First-principles data

crystal & symmetry & case & lab value & method & mean atomic volume [Å3/atom] \\
\hline
WZ indium arsenide & - & +3% uniaxial strain along [0001] & unstrained InAs (F-43m): volume = 27.79 Å³/atom (diffraction) & GGA-PBEsol & 29 \\
La6AsP4Bi & C2/m & - & - & GGA-PBEsol & 28 \\
orthorhombic V2MoO8 & Cmm2 & +1.5% uniaxial strain along [100] & unstrained V2MoO8 (Cmm2): volume = 13.18 Å³/atom (diffraction) & PBEsol+U & 13 \\
BaCaRu2O6 & Pmn21 & at 7.5 GPa & - & MACE-MPA-0 (machine-learned potential) & 12 \\